DFT (r2SCAN) predicts that LiTaCoGa (F-43m) has a volume of 12.7 Å³/atom.
r²SCAN+rVV10 predicts that Cs2NaPCl6 (Fm-3m) has an electron density of states mass of 1.4 m_e, an effective density of conduction states at 300 K of 4.3e+19 per cm³, a distance to the next conduction band of 0.92 eV, a hole mass of 2.5 m_e, a hole density of states mass of 8.5 m_e and an effective density of valence states at 300 K of 6.2e+20 per cm³.
r²SCAN with spin–orbit coupling gives K2Ce(PO4)2 (I41/amd) a r2SCAN gap with the coupling of 1.67 eV. In experiments on K2Ce(PO4)2 (P21/c), the band gap is 2.46 eV (optical absorption).
DFT (r2SCAN) gives MnNi2Ir (I-4m2) a colour CIELAB (L*) of 85, a colour CIELAB (a*) of -1, a colour CIELAB (b*) of 0.00 and a colour CIELAB (C*) of 1.
DFT (r2SCAN) gives Ti6VRh5 (Immm) a states at the Fermi level per eV per atom of its element (Ti 3d) of 0.68, a states at the Fermi level per eV per atom of its element (V 3d) of 0.49 and a states at the Fermi level per eV per atom of its element (Rh 4d) of 0.47.
DFT (r2SCAN) predicts that ScZrCu4Ga2 (P-6m2) has a unscreened plasma energy of free electrons of 4.01 eV, a least unscreened plasma energy over polarisations of 2.98 eV, a lowest plasmon of 14.27 eV, a sunlight absorbed by an opaque piece of 49 %, a daylight through a 10 nm film of 22 % and a width of hyperbolic range of 0.00 eV.
r²SCAN+U shifted to the HSE06 gap gives Cu2MnZr8(PO4)12 (P-1) an onset of direct absorption at 1 per μm of 4.47 eV, a calculated onset above band gap of 0.62 eV, an onset of direct absorption at 10 per μm of 6.74 eV, a direct absorption at 589 nm of 0.00 per μm and an efficiency of an ideal solar cell 0.5 μm thick by direct absorption of 0.0 %.
r²SCAN+rVV10 gives Cs3KTl2Br6 (C2/m) an electrons per atom (filled shells, Cs 5p) of 6.0, a band centre from the valence band top (filled shells, Cs 5p) of -7.08 eV, an electrons per atom (filled shells, K 3p) of 6.0, a band centre from the valence band top (filled shells, K 3p) of -12.16 eV, an electrons per atom (filled shells, Tl 6s) of 2.0 and a band centre from the valence band top (filled shells, Tl 6s) of -3.27 eV.
r²SCAN+rVV10 gives Cs3Mg2PuCl9 (P-3m1) an electron effective mass of 0.43 m_e.
DFT (r2SCAN) predicts that La2NiAu3Ge4 (P-4m2) has a resistivity times mean free path along worst axis of 25.2 ×10⁻¹⁶ Ω m².
DFT (r2SCAN) predicts that Sr2Cu(HSeO3)2(SeO3)2 (P-1) has a bulk over shear modulus of 1.85, a longitudinal sound speed of 4.02 km/s, a transverse sound speed of 2.26 km/s, a mean sound speed of 2.51 km/s, a Debye temperature of 308 K and a minimum lattice thermal conductivity of 0.81 W/(m K).
r²SCAN+U predicts that YCrTiO6 (Cc) has an electron effective mass of 13.00 m_e.
r²SCAN shifted to the HSE06 gap predicts that Ca3MoO6 (C2/m) has an onset of direct absorption at 1 per μm of 4.04 eV, a calculated onset above band gap of 0.31 eV, an onset of direct absorption at 10 per μm of 4.15 eV, a direct absorption at 589 nm of 0.00 per μm and an efficiency of an ideal solar cell 0.5 μm thick by direct absorption of 0.1 %.
DFT (r2SCAN) gives CaAg2Zn2 (I4/mmm) a calculated band gap of 0.00 eV.
DFT (r2SCAN) predicts that La6Rh2IrPt (R3) has a plasma frequency of 2.35 eV, a rms Fermi velocity of 3.00 ×10⁵ m/s, a resistivity times mean free path of 28.6 ×10⁻¹⁶ Ω m², a lowest plasma frequency of 2.31 eV, a highest plasma frequency of 2.44 eV and a resistivity times mean free path along best axis of 28.1 ×10⁻¹⁶ Ω m².
DFT (r2SCAN) gives Y2Au4InAl3 (P-4m2) a width of hyperbolic range of 0.00 eV and a mean interband ε2 from 800 to 2500 nm of 26.